DFT results

crystal; symmetry; system; method; remark; result; expt.
Pd2Pt4Ge3; Amm2; -; MS2; -; N(E) within ~0.4 eV of E_F 0.219 states/eV per atom; -
InScO3 (100); C2/m; 5.7 Å film; GGA-PBEsol; -; specific surface energy 0.98 J m⁻²; -
Nb4BCP2; P-3m1; -; GGA-PBEsol; -; N(E) within ~0.4 eV of E_F 0.267 states/eV per atom; -
CdSnF6; R-3; neutral interstitial tin, 32-atom cell, from the pure elements; PET-OMAD-S (machine-learned potential); -; formation enthalpy 0.73 eV; -
ZrTiNbN3; Imm2; neutral zirconium monovacancy, 30-atom cell, from the pure elements; GGA-PBE; -; formation enthalpy 2.34 eV; -
α-iron; -; -; r²SCAN; -; net spin moment 2.54 μ_B/atom; saturation moment per atom 2.22 μB (from saturation magnetisation)
Bi2O2S; I4/mmm; N substituting for O, 1 in 10; GGA-PBEsol; -; "lattice parameter a 3.826 Å; length of lattice vector c 11.93 Å; mean dopant–neighbour distance over the 4 closest atoms 2.236 Å; volume change per atom 0.514 %"; -
CuSe (copper(II) selenide); P4/nmm; -; LDA; doubtful: it includes the strain energy of another functional's geometry; formation energy per atom -0.07 eV atom⁻¹; CuSe (P63/mmc): formation enthalpy -39.6 kJ/mol (at 298 K, by calorimetry)